DFT results

r2SCAN+rVV10 gives a (100)-oriented TiMo2RuN2 surface in Imm2 (4.2 Å film) an E_vac − EF of 3.88 eV.
HSEsol predicts that InF3 in R-3c has a computed E_gap of 6.21 eV. Experiment gives it a band gap of 8.2 eV.
rev-vdW-DF2 predicts that neutral antisite molybdenum on the sulfur sublattice in ordered W0.5Mo0.5SSe in P-6m2 (24-atom cell) has a net magnetic moment of the simulation cell (spin only) of 2 Bohr magnetons and a highest spin moment of any atom of 1.601 Bohr magnetons.
PBE+D3(BJ) predicts that LiNbO3-type MgSiO3 has a computed minimum vertical band gap of 5.673 eV. When MgSiO3 (enstatite, Pbca) is measured, the band gap is 8.8 eV (300 K, normal-incidence specular reflectance).
DFT-PBEsol gives a (100)-oriented Ag2CoSn surface in P4/nmm (6.1 Å film) a surface energy γ of 1.30 J/m2.
DFT-PBEsol predicts that InGaS2 in Pmn21 has a longitudinal sound speed in the polycrystalline material of 3.779 km s⁻¹, an aggregate shear-wave velocity VS of 2.284 km s⁻¹ and a Debye temperature from elastic constants of 271.1 K.
DFT-PBEsol gives SnGe2O6 in C2 a V/N of 14.7 Å³/atom.
PBE+D3(BJ) predicts that a two-dimensional (2D) nanosheet of ZrTe2 in P-3m1 (1 layer) has a mean nearest-neighbor separation of 2.892 Å, a thickness excluding van der Waals radii of 3.659 Å and a lattice parameter a of 3.880 Å.
r2SCAN+rVV10 predicts that a neutral vacancy on the tin sublattice in SnReS4 in P-6m2 (24-atom cell) has an average DOS within approximately ±0.4 eV of the Fermi level of 0.509 states/eV per atom.
DFT (LDA) predicts that Al4Sb3N in P-43m (remark: doubtful) has an average DOS within approximately ±0.4 eV of the Fermi level of 0.322 states/eV per atom.
PBE+D3(BJ) predicts that Sn3ZnO4 in Pmm2 (remark: without LO-TO splitting) has a highest Γ-point phonon frequency of 536 cm^-1.
DFT-PBE predicts that IrGa3 in P4_2/mnm has an average DOS within approximately ±0.4 eV of the Fermi level of 0.208 states/eV per atom.
DFT-r2SCAN gives a neutral O vacancy in calcite CaCO3 in R-3c (30-atom cell, from the pure elements) an E_f of 4.97 eV.
DFT-PBEsol predicts that a neutral O vacancy (2-fold site) in ZrO2 in Pnma (24-atom cell, O-rich) has an E_f of 6.56 eV.
DFT-PBEsol predicts that the (100) surface of Li2BaGa2 in I4/mmm (7.4 Å film) has a surface energy γ of 0.68 J/m2.
DFT-PBE gives Li4PbSe2I2 in P4/mmm a single-crystal elastic constant C13 of 14.17 GPa, a single-crystal elastic constant C33 of 33.10 GPa, a single-crystal elastic constant C44 of 8.50 GPa and a Hill-averaged Poisson ratio of 0.288.
DFT-PBE predicts that GaB4P5 in Cm has a computed width of the largest electronic gap close to EF of 0.565 eV and a computed occupied-unoccupied gap of 0.565 eV.
PBE+D3(BJ) predicts that Au substituting for Zn in Mg2ZnO3 in P2/m (1 in 8) has a net magnetic moment of the simulation cell (spin only) of 1 Bohr magnetons and a highest spin moment of any atom of 0.452 Bohr magnetons.
DFT-PBEsol predicts that Ge3Sb2Se3Te3 in Cm (remark: doubtful: the gap is so narrow that the bands may be crossed or inverted) has a computed E_gap of 0.07 eV.
DFT-PBE gives a (001)-oriented NaCl-type SnSe surface (12.0 Å film) an EA of 3.64 eV. Experiment gives SnSe (orthorhombic (GeS-type, Pnma)) an electron affinity of 4.03 eV ((100) face, photoemission plus optical absorption).
DFT-PBE predicts that Sn2Ge7Si3 in P3m1 has a computed occupied-unoccupied gap of 0.023 eV.
vdW-DF gives a neutral vacancy on the tungsten sublattice in ReO3-type WO3 (32-atom cell) a computed occupied-unoccupied gap of 0.000 eV.
PET-OMAD-S (machine-learned potential) predicts that ordered AlP0.25Sb0.75 in Pmm2 has a V/N of 26.6 Å³/atom.
vdW-DF-cx gives Si2AsP in Cm a computed minimum vertical band gap of 0.738 eV.
DFT-PBE predicts that a (11-20)-oriented AlB2-type YB2 surface in P6/mmm (11.5 Å film) (remark: doubtful: it includes the strain energy of another functional's geometry) has a surface energy γ of 2.02 J/m2.
SevenNet-l3i5 (machine-learned potential) predicts that the (100) surface of MnVO4 in Cmmm (6.4 Å film) has a surface energy γ of 0.75 J/m2.
DFT-PBE gives a (110)-oriented V2N surface in I4_1/amd (4.2 Å film) an E_vac − EF of 3.67 eV.
DFT-PBE predicts that a (11-20) thin film of GaAl2Sb3 (about 9 Å thick ({110} on the underlying cubic axes), with Bi for the outermost Sb) has an ionization potential of 4.31 eV.
DFT-r2SCAN gives YScTa2O8 in P2 a V/N of 12.2 Å³/atom.
DFT-PBE gives a neutral vacancy on the germanium sublattice in β-Ge3N4 (28-atom cell) a mean radial shift ⟨Δr⟩ of the defect's first neighbours (negative if inward) of 0.015 Å and a largest displacement magnitude among host-lattice atoms of 0.375 Å.
DFT-PBE predicts that a (001)-oriented rutile VO2 surface in P4_2/mnm (7.1 Å film) has a mean nearest-neighbor separation of 1.833 Å, a vertical distance between the film's topmost and bottommost nuclei of 5.657 Å and a shortest interatomic distance of 1.765 Å.
DFT (LDA) gives Au4O3S3 in C2 a Hill-averaged shear modulus GH of 28.44 GPa, a Young's modulus E in the Hill approximation of 76.43 GPa, a Hill-averaged Poisson ratio of 0.344, a longitudinal sound speed in the polycrystalline material of 3.541 km s⁻¹ and an aggregate shear-wave velocity VS of 1.727 km s⁻¹.